Calculations on lutetium rhodium boride (Lu$_{2}$Rh$_{5}$B$_{4}$) [Fmmm] with HSE06 yield a computed band gap of 0.00 eV. With r²SCAN, we obtain for VO2 [C2/m] a computed band gap of 0.00 eV. When VO2 (phase not stated) is measured, the band gap is 0.67 eV (semiconducting state, below transition). Calculations on cesium rubidium rhodium oxide (CsRb$_{3}$RhO$_{4}$) [Cm] with HSE06 yield a computed band gap of 2.50 eV. Calculations on a (10$\bar{1}$0) thin film of intermetallic Sc$_{3}$Ru$_{2}$NiSn$_{3}$ (about 13 Å thick (on the ordered crystal's own axes)) with HISS+SOC yield a computed band gap of 0.00 eV. Calculations on intermetallic CaBi [P4/mmm] with HSE06 yield a computed band gap of 0.00 eV. With HISS+SOC, we obtain for the (001) surface of yttrium niobium carbide (Y$_{2}$Nb$_{2}$C$_{3}$) [C2/m] (10.9 Å film) a computed band gap of 0.00 eV. Calculations on BaZnGa [Pnma] with HSE06 yield a computed band gap of 0.00 eV. With HSE06, we obtain for Ta5Rh [Cmmm] a computed band gap of 0.00 eV. With GAM, we obtain for the (100) surface of Sc4SiTe3 [I4/mmm] (11.4 Å film) a computed band gap of 0.00 eV. With HSE06, we obtain for the (010) surface of Cu2CdSiSSe3 [Cm] (11.9 Å film) a computed band gap of 2.09 eV. With WC, we obtain for the (001) surface of Mg2Pd2Ga3 [C2/m] (18.6 Å film) a computed band gap of 0.00 eV. Calculations on magnesium chromium nitride (Mg$_{3}$CrN$_{4}$) [C2/m] with HSE06 yield a computed band gap of 2.28 eV. With HSE06, we obtain for a (100) film of ScGeTe (about 10 Å thick (on the ordered crystal's own axes), with Se for the outermost Te) a computed band gap of 0.00 eV. Calculations on intermetallic LaY$_{3}$In$_{2}$ [Pmc2$_{1}$] with HSE06 yield a computed band gap of 0.00 eV. With PBEsol+DMFT, we obtain for intermetallic Co$_{2}$Pt (110) [I4/mmm] (9.3 Å film) a computed band gap of 0.00 eV. With HSE03, we obtain for intermetallic Mg$_{3}$Zn$_{2}$ (100) [Immm] (8.8 Å film) a computed band gap of 0.00 eV. With PBEsol+DMFT, we obtain for the (100) surface of MoRh2Co [I4/mmm] (3.8 Å film) a computed band gap of 0.00 eV. With HSE06, we obtain for intermetallic MgYCu$_{2}$ [Fm$\bar{3}$m] a computed band gap of 0.00 eV. Calculations on the (100) surface of Cd5S2Se3 [Imm2] (6.3 Å film) with HSE06 yield a computed band gap of 2.49 eV. With HSEsol, we obtain for TaNiSi [R-3m] a computed band gap of 0.00 eV. With r²SCAN+D3(BJ)-ATM, we obtain for the (11-20) surface of V4ZnC2S [P-6m2] (4.5 Å film) a computed band gap of 0.00 eV. With HSE06, we obtain for intermetallic MgGa$_{5}$ (110) [C2/m] (7.3 Å film) a computed band gap of 0.00 eV. Calculations on the (100) surface of In2AlAs3 [C2] (12.6 Å film) with BLYP yield a computed band gap of 1.01 eV. With HSE06, we obtain for Ba2CaB2Se5S [P1] a computed band gap of 2.68 eV. Calculations on zirconium tantalum tin telluride (ZrTaSnTe$_{6}$) [P1] with HSE06 yield a computed band gap of 0.00 eV. Calculations on the (010) surface of cadmium zinc oxide (CdZn$_{2}$O$_{3}$) [Cc] (5.0 Å film) with HISS yield a computed band gap of 3.12 eV. Calculations on intermetallic InSn (110) [I4$_{1}$/amd] (8.6 Å film) with HSE06 yield a computed band gap of 0.00 eV. Experimentally, bulk InSn (phase not stated) has a band gap of 0 eV (a metal, no gap). With PBEsol+SOC, we obtain for intermetallic CrIrAl$_{2}$ [Fm$\bar{3}$m] a computed band gap of 0.00 eV. With r²SCAN+D3(BJ), we obtain for a sheet of AsP [C2/m] (1 layer) a computed band gap of 2.08 eV. In the lab, bulk P0.5As0.5 (alloy, Cmce) shows a band gap of 0.26 eV (absorption edge from polarised infrared reflection). Calculations on the (110) surface of Y3CoTe [P21/m] (6.9 Å film) with r²SCAN yield a computed band gap of 0.00 eV. Calculations on intermetallic Mo$_{3}$Cr$_{4}$ (110) [I4/mmm] (10.5 Å film) with HISS yield a computed band gap of 0.00 eV. Calculations on the (010) surface of cesium palladium sulfide (Cs$_{2}$PdS$_{2}$) [Immm] (7.4 Å film) with LDA yield a computed band gap of 1.18 eV.